With r²SCAN, we obtain for CoSc2Ge2 (space group P4/mbm, tetragonal) a formation energy from the elements of -0.69 eV/atom.
Calculations on the Na5AsSe4Br2(120) surface (space group Amm2, orthorhombic) with r2SCAN+rVV10 yield a surface energy per unit area of 0.28 J m-2.
Calculations on chalcopyrite CuGaS2 (space group I-42d) with Boltzmann equation in r2SCAN yield an off-diagonal share of the lattice thermal conductivity at 300 K from r2SCAN Boltzmann transport of 1.52 %, a κL anisotropy (max/min) at 300 K from the r²SCAN phonon BTE of 1.13, a lowest principal lattice thermal conductivity at 300 K from the phonon Boltzmann equation with r2SCAN force constants of 10.66 W/m·K, a r2SCAN average phonon linewidth-to-frequency ratio at 300 K of 2.8 % and an orientation-averaged phonon thermal conductivity at 300 K from r²SCAN Boltzmann transport calculations of 11.11 W/m·K. When CuGaS2 (I-42d) is measured, the thermal conductivity is 9.3 W/(m K) (295 K).
Calculations on PbAl5Ba5 (space group P-6m2, hexagonal) with r²SCAN yield a density of 4.74 g/cc, a formation energy with respect to competing phases of -17 meV per atom, an energy of cohesion of 3.25 eV/atom and a DOS at the Fermi level of 0.33 per eV per atom.
With HSE06, we obtain for ZnGa4Sb4Te (space group R3m) (carriers: electrons) a HSE06 electron effective mass along the lightest direction of 0.09 m0, a me* (HSE06, heaviest direction) of 0.45 m0, an assured DOS mass md* for electrons from HSE06 of 0.11 m0, a HSE06 Fermi surface complexity factor for electrons of 1, an assured n-type complexity factor calculated with the HSE06 hybrid functional of 1 and a smallest HSE06-calculated vertical energy difference between the electron band and the next band near the CB edge of 0.11 eV.
With r²SCAN, we obtain for Cr3Si-type OsMo3 a total magnetic moment per atom of 0.00 Bohr magnetons per atom.
With HSE06 with spin-orbit coupling where it matters, at 300 K, we obtain for InAgSeS (space group I2_12_12_1, orthorhombic) a density of states effective mass of holes calculated with the HSE06 hybrid functional of 0.71 m0.
Calculations on GaZnCa (space group Imm2, orthorhombic) with r2SCAN with the coupling to phonons yield a Sommerfeld coefficient γ (r2SCAN, SOC-corrected where applicable) of 3.06 mJ/(mol K²).
With HSE06, we obtain for chalcopyrite zinc silicon nitride a computed smallest valence-to-conduction band separation at the same k-point of 4.77 eV.
With HSE06, we obtain for cubic dicalcium germanide a computed VBM–CBM gap of 1.02 eV.
With r²SCAN, we obtain for CuAu-I Ga0.5Al0.5As a formation energy from the elements of -0.54 eV/atom.
Calculations on AgKO (space group I4/mmm, tetragonal) with r2SCAN, of the electrons alone, at long wavelengths yield an optical anisotropy Δn of 0.228 and a refractive index of 1.911.